* C10H5ClO3 in No. 2: HSE06+D3(BJ) theoretical electronic band gap 3.90 eV
* MoCoPt2 in No. 25, up-up-down-down antiferromagnetic order: HISS theoretical electronic band gap 0.00 eV
* FeSi-type MnSi: PBEsol+DMFT theoretical electronic band gap 0.00 eV [lab value: band gap 0 eV (a metal, no gap)]
* Mg2GeTe4 in I-42m, on the lattice of Mg2SiTe4: RS-DDH theoretical electronic band gap 1.79 eV
* Ba2AsH in P4/nmm: r2SCANh theoretical electronic band gap 1.46 eV
* Bi2O3 in No. 159: HSE06 theoretical electronic band gap 2.45 eV [lab value: Bi2O3 (tetragonal): band gap 2.78 eV]
* BaAlBO3F2 in No. 176, pressure: 12 GPa: HSE06 theoretical electronic band gap 9.12 eV [lab value: BaAlBO3F2 (P-62c) at ambient pressure: optical gap 7.52 eV (UV absorption edge)]
* PbSi3 in No. 156: HSE06 theoretical electronic band gap 0.00 eV
* Ba2CdSe2F2 in P-4m2: HSE12 theoretical electronic band gap 3.22 eV
* Nb6Zn7 in No. 166: HSE06 theoretical electronic band gap 0.00 eV
* Y2CuAgO4 in P-6m2: HSE06 theoretical electronic band gap 3.43 eV
* C10H16N2O2 in P-1: evGW@r2SCAN theoretical electronic band gap 6.14 eV